According to DFT-HSE06, the (100) surface of ordered Mg0.5Zn0.5O in Pmma (thickness t = 14.8 Å) has a mean distance to the nearest neighbour of 2.102 Å, a distance between the film's outermost nuclei of 12.78 Å and a shortest distance between two atoms of 2.064 Å. According to r2SCAN+SOC, Zr5NbBC4 in C2/m (remark: doubtful: it includes the strain energy of another functional's geometry) has an energy of mixing from Zr5NbC5 and Zr5NbB5 in the C2/m structure of -26.10 meV/atom. According to DFT-PBEsol, the (0001) surface of AgCu8 in R-3 (thickness t = 18.8 Å) has a surface energy of 1.7 J/m². According to HSE03, ScInTe3 in Cmc2_1 has a theoretical band gap of 1.0 eV. At the GAM level, Sr2ScAu4Ga3 in P-4m2 shows a density of states within about 0.4 eV of the Fermi level of 0.581 states/eV per atom. At the DFT-HSE06 level, a S_P center (3-fold site) in RhNiP in P31m (1 out of 9) (remark: doubtful: it includes the strain energy of another functional's geometry) shows a substitution energy of 1.3 eV. At the PBEsol+U level, Ca2AlCrF10 in P-1 shows a largest spin moment on one atom of 2.795 μB. According to rVV10, a sheet of TiSe2 in R-3m (1 layer) has a theoretical band gap of 0.0 eV. Experimentally, TiSe2 (normal phase, 2 trilayers, P-3m1) has a band gap of 0.05 eV (few layers, film, 2 layers, 300 K, ARPES lineshape fitting). According to DFT-PBEsol, the (100) surface of LiSrBi in P4/nmm (thickness t = 7.2 Å) has a surface energy of 0.7 J/m². According to HSE12, a Ti_Nb center (site 2 of 2) in MnNb2S4Se2 in P3m1 (1 out of 8) (remark: not the ground state; doubtful: the cells may differ in a second way, such as a distortion that only some of them made, so their differences needn't come from the stated change) has a net spin moment of the cell of 18.8 μB and a largest spin moment on one atom of 3.887 μB. At the r2SCAN+rVV10+SOC level, Sc3In2Te6 in C2/m (remark: doubtful: it includes the strain energy of another functional's geometry) shows an energy of formation of -1.1 eV per atom. At the GAM level, the (110) surface of CaLaYAg in P4mm (thickness t = 12.8 Å) (remark: doubtful: it includes the strain energy of another functional's geometry) shows a surface energy of 0.8 J/m². At the DFT-PBEsol level, a P_C center (next to 1 H) in ZnC4H2O4 in C2/c (with 6.25% phosphorus) shows a net spin moment of the cell of 1 μB and a largest spin moment on one atom of 0.135 μB. According to HSE06+D3(BJ), a 2D sheet of Sb3AsS6 in Pmc2_1 (1-layer slab) (remark: doubtful) has an electron affinity of 4.5 eV. At the DFT-r2SCAN level, the (110) surface of TiVCoAl in F-43m (thickness t = 10.5 Å) shows a work function of 4.3 eV. According to DFT-HSE06, the (010) surface of MgIrP in P2_1/c (thickness t = 7.7 Å) has a density of states within about 0.2 eV of the Fermi level of 0.295 states/eV per atom. At the r2SCAN+D3(BJ) level, an As_Se center (site 3 of 10) in a sheet of Hf2Sn2PtSe10 (with 10% arsenic) shows a work function of 5.8 eV. According to PET-OMAD-S+D3(BJ) (machine-learned potential), the (010) surface of Ca2ZnNAs in P2_1/m (thickness t = 3.8 Å) has a surface energy of 1.2 J/m². According to DFT-HSE06, Sc3IrRh2Sn3 in P-62m (remark: doubtful: it includes the strain energy of another functional's geometry) has an energy of formation of -1.0 eV per atom. At the HSE06+D3(BJ) level, Hf4Ta4TeSe3 in I4mm shows a volume of 19 Å³ per atom. At the PET-OMat-S (machine-learned potential) level, VGeSb in P4/nmm (remark: without LO-TO splitting) shows a top optical phonon of 295 cm⁻¹. At the DFT-PBEsol level, K2LiAgSe2 in P-4m2 shows a bulk modulus of 29 GPa. According to DFT-PBEsol, a V_Ge⁰ center (site 1 of 4) in Ba3Ir4Ge16 in Fmmm (46-atom supercell, elemental reference states) has a defect formation energy of 0.8 eV. According to r2SCAN+SOC, Ta4GaTe3SeS4 in R3m has a volume of 24 Å³ per atom. According to PET-OMAD-S (machine-learned potential), YZrN2 in R-3m (remark: without LO-TO splitting) has a top optical phonon of 545 cm⁻¹. At the DFT-PBEsol level, a film with its surfaces parallel to the (110) planes of Fe4CoAl (thickness ~8 Å, Ga replacing the outermost Al atoms) shows a work function of 4.9 eV. According to DFT-HSE06, a Si_Hg⁰ center in Tl2HgSiSe4 in I-42m (32-site supercell) has a theoretical widest gap near the Fermi level of 0.896 eV and a theoretical gap between filled and empty levels of 0.896 eV. At the r2SCAN+rVV10 level, La substituting for Sr in cubic perovskite SrFeO3 in Pm-3m (1 in 7) (remark: doubtful: it includes the strain energy of another functional's geometry) shows a substitution energy of -2.8 eV. According to DFT-r2SCAN, Hf3CSb in Cmcm has a lattice constant a of 3.524 Å, a lattice constant b of 11.49 Å, a lattice constant c of 8.881 Å, a density of 12.36 g/cm³, a mean distance to the nearest neighbour of 2.418 Å and a shortest distance between two atoms of 2.282 Å. According to evGW0@r2SCAN, the (10-10) surface of KRhSe2 in P-3m1 (6.6 Å film) has a theoretical smallest direct gap of 1.591 eV. According to DFT-r2SCAN, the (100) surface of UOS in P4/nmm (thickness t = 3.7 Å) (remark: doubtful) has a theoretical band gap of 0.0 eV. According to PET-OMat-S (machine-learned potential), Ru4IrRh3Co6 in Pm has a volume of 13 Å³ per atom.